First-principles data

1. Ni1 Sn1 Ti2 (space group Ama2): DFT (PBE) lattice parameter a 4.551 Å, unit-cell parameter b 9.950 Å, c 5.871 Å, density ρ 6.825 g/cc, mean nearest-neighbour distance 2.605 Å, smallest interatomic separation 2.519 Å
2. Al2 N4 Sc1 Y1 (space group P2/m): DFT-LDA lattice parameter a 5.286 Å, unit-cell parameter b 3.095 Å, c 5.361 Å
3. Al5 Cu1 Mo2 (space group P4/mmm): DFT (PBEsol) lattice parameter a 3.747 Å, c 8.216 Å
4. Ga1 P1 S1 Zn1 (space group R3m), substitutional arsenic impurity at the sulfur site, 1/7 substitution: r2SCAN meta-GGA lattice parameter a 3.836 Å, c 18.97 Å, average distance from the impurity site to the 4 nearest atoms 2.386 Å, lattice volume change on a per-atom basis 0.860 %
5. S4 Si1 Sn2 (space group P2₁/c): rev-vdW-DF2 lattice parameter a 8.210 Å, unit-cell parameter b 8.249 Å, c 11.16 Å, angle between the a and c axes of the conventional cell 116.6 °
6. ordered Ge₀.₁Si₀.₉ (space group Cm), substitutional gallium impurity at the silicon site (site 1 of 9), 1/27 substitution: DFT (PBEsol) lattice parameter a 12.82 Å, unit-cell parameter b 3.856 Å, c 9.454 Å, average distance from the impurity site to the 4 nearest atoms 2.387 Å, lattice volume change on a per-atom basis 0.385 %
7. rock-salt tin(II) telluride (space group Fm-3m): r2SCAN meta-GGA lattice parameter a 6.370 Å, density ρ 6.329 g/cc, mean nearest-neighbour distance 3.185 Å, average distance d_avg from Te to the 6 nearest atoms 3.185 Å [expt.: a = 6.327 Å (cubic, 298 K), density 6.15 g/cm³ (solid at the melting point)]
8. zinc germanium nitride (ZnGeN₂) (space group R3m): DFT (PBEsol) lattice parameter a 3.183 Å, c 15.76 Å
9. Sr3Hg2 (space group P4/mbm): DFT (PBE) lattice parameter a 9.112 Å, c 4.492 Å [expt.: a = 8.883, c = 4.553 Å (U3Si2 type)]
10. ordered Ga₀.₅Al₀.₅Sb (space group R3m): DFT (PBE) lattice parameter a 4.403 Å, c 21.55 Å
11. Ge7C (space group Cm), Al substituting for Ge (site 6 of 7), 3.57% Al: DFT (PBEsol) lattice parameter a 12.72 Å, unit-cell parameter b 3.771 Å, c 6.720 Å, average distance from the impurity site to the 4 nearest atoms 2.490 Å, lattice volume change on a per-atom basis 0.035 %
12. Al1 Zr2 (space group I4/mcm): DFT (PBE) lattice parameter a 6.853 Å, c 5.378 Å [expt.: a = 6.854, c = 5.501 Å (powder, X-ray diffraction)]
13. Bi1 Nb1 O8 Si2 (space group I-4m2), substitutional boron impurity at the silicon site (site 1 of 2), 1/6 substitution: DFT (PBE) lattice parameter a 6.867 Å, c 6.014 Å, average distance from the impurity site to the 4 nearest atoms 1.705 Å, lattice volume change on a per-atom basis -0.432 %
14. Cr5 I4 P4 (space group P3m1): DFT (PBEsol) lattice parameter a 7.282 Å, c 5.870 Å
15. Ni4InSb (space group P-6m2): DFT (PBE) lattice parameter a 4.300 Å, c 5.281 Å, density ρ 9.258 g/cc, mean nearest-neighbour distance 2.532 Å, smallest interatomic separation 2.482 Å
16. wurtzite ZnS (space group P63mc): DFT (PBEsol) lattice parameter a 3.783 Å, c 6.211 Å [expt.: a = 3.822, c = 6.26 Å (wurtzite, 300 K)]